Within HSE12s, In2Al3AsBi4 in R3m is found to have a mean atomic volume of 32 Å3/atom.

orthorhombic MgS<sub>2</sub>SeSn<sub>2</sub> in Immm (on the lattice of MgPb2S2Se) was studied in SCAN0, where its theoretical electronic band gap equals 1.3 eV.

cubic Cd<sub>4</sub>OSe<sub>3</sub> in P-43m was studied in vdW-DF-cx, where its mean atomic volume equals 25 Å3/atom.

Within SevenNet-l3i5 (machine-learned potential), monoclinic AlB<sub>3</sub>P<sub>3</sub>Sb in Cm (remark: without LO-TO splitting) is found to have a maximum zone-center phonon frequency (no LO-TO splitting) of 800 cm-1.

rhombohedral Ag<sub>3</sub>Ni<sub>3</sub>O<sub>4</sub> in R-3m was studied in PBEsol+SOC, where its magnetic moment per atom equals 0.1 μB/atom.

orthorhombic MoTaTi<sub>2</sub>W<sub>2</sub> in Amm2 was studied in GGA-PBEsol (remark: without LO-TO splitting), where its maximum zone-center phonon frequency (no LO-TO splitting) equals 273 cm-1.

Measurements on N2SrTi (P4/nmm) find a band gap of 1.63 eV (polycrystal, optical absorption edge). tetragonal N<sub>2</sub>SrTi in P4/nmm was studied in RS-DDH, where its theoretical electronic band gap equals 1.6 eV.

orthorhombic Cs<sub>3</sub>S<sub>2</sub>Se<sub>2</sub>Ta in Fmm2 was studied in r2SCAN meta-GGA, where its formation energy from the elements equals -1.5 eV per atom.

Within GGA-PBEsol, LaAlSeS in Pm (+0.8% biaxial strain in the (001) plane) is found to have an energy relative to the unstrained structure of 1.122 meV per atom and a direction-averaged in-plane stress σ<sub>ip</sub> (positive for tension) of 0.982 GPa.

Within PET-MAD-S 1.6+D3(BJ) (machine-learned potential), tetragonal Br<sub>4</sub>IInK<sub>4</sub> in I4/m is found to have a second-order elastic constant C<sub>44</sub> of 4.19 GPa, a highest Γ-point phonon frequency of the simulation cell of 135.9 cm-1, a K<sub>4</sub>InBr<sub>5</sub>–K<sub>4</sub>InI<sub>5</sub> mixing energy (I4/m endmembers as reference) of 5.408 meV per atom, an isotropic Poisson ratio (VRH) of 0.294, a speed of sound (longitudinal, polycrystalline) of 2.873 km s⁻¹ and an aggregate shear-wave velocity V<sub>S</sub> of 1.551 km s⁻¹.

Within SOGGA11-X, orthorhombic Al<sub>2</sub>As<sub>6</sub>GaIn<sub>3</sub> in Pmm2 is found to have a theoretical electronic band gap of 2.9 eV.

tetragonal Au<sub>2</sub>RuZr in P4/mmm was studied in r2SCAN meta-GGA, where its ρ<sub>0λ</sub> within the basal plane equals 43.41 10⁻¹⁶ Ω m² and its ρ × λ parallel to the c axis equals 49.60 10⁻¹⁶ Ω m².

Within r²SCAN+rVV10, cubic Co<sub>4</sub>NiTi in F-43m (remark: doubtful) is found to have a magnetic moment per atom of 1.0 μB/atom.

MgScPtZn in F-43m was studied in HISS, where its theoretical electronic band gap equals 0.0 eV.

Within BLYP, LiScPb2O6 in R3 (+1.6% uniaxial strain along [11-20]) is found to have an ε<sub>∞</sub> (isotropic average) of 5.902 and a static refractive index n(0) averaged over directions of 2.429.

Within GGA-PBEsol, tetragonal O<sub>10</sub>Pb<sub>4</sub>Zr<sub>3</sub> in I4/mmm is found to have a theoretical minimum direct band gap of 2.088 eV.